With r2SCAN, we obtain for Cu2TlTe2 (space group I4/mmm) a heat of formation of -0.19 eV/atom. In the lab, it shows a formation enthalpy of -92 kJ/mol (298 K, EMF).
With PET-MAD-S 1.6 (machine-learned potential), we obtain for Y4P2Se3 (space group P-43m) a heat of formation of -1.47 eV/atom.
Calculations on the yttrium niobium oxide YNbO4 (space group I-4m2, No. 119) with PBEsol yield a computed bandgap of 1.92 eV. As measured, YNbO4 (monoclinic fergusonite, C2/c) has a band gap of 4.56 eV (powder, 300 K, diffuse reflectance).
With SevenNet-l3i5 (machine-learned potential), we obtain for SnGeSi2O8 (space group P3) an atomic volume of 18.6 Å³ per atom.
With PBE+D3(BJ), we obtain for a nanosheet of MoSeTe (space group P63mc, No. 186) (4-layer) a cleaving energy of 0.70 J m-2.
Calculations on a (010)-oriented surface of titanium molybdenum silicide TiMoSi2 (space group P21/m, No. 11) (9.9 Å thick film) with vdW-DF-cx yield a work function Φ of 4.63 eV.
With SevenNet-0+D3(BJ) (machine-learned potential), we obtain for the (110) surface of ZrNF (space group F-43m) (3.6 Å film) a surface formation energy of 0.73 J m-2.
Calculations on a (100)-oriented surface of In-Bi compound InBi (space group P4/nmm, No. 129) (7.3 Å thick film) with PBEsol yield a surface formation energy of 0.48 J m-2.
Calculations on an ordered W0.5Mo0.5N(100) slab (space group Imm2, No. 44) (5.7 Å thick film) with optB88-vdW (remark: doubtful: it includes the strain energy of another functional's geometry) yield a surface formation energy of 2.15 J m-2.
Calculations on the point defect Pb(Te)[0] in lead cadmium telluride PbCdTe2 (space group R-3m, No. 166) (28-atom supercell) with PBEsol yield an average outward relaxation of the first-neighbor shell around the defect of 0.015 Å and a maximum host-atom displacement of 0.148 Å.
With PBE, we obtain for the point defect Nb(Li)[0] in sodium lithium niobium oxide NaLiNb2O6 (space group R3, No. 146) (40-atom supercell) a total spin magnetic moment of the cell of 2.001 μB.
With LDA, we obtain for the titanium aluminum oxide TiAlO3 (space group R3c, No. 161) a DOS near E_F (about ±0.4 eV) of 0.534 states/eV per atom, a spin polarisation in the vicinity of the Fermi level of 76.62 % and a maximum local spin moment of 0.670 μB.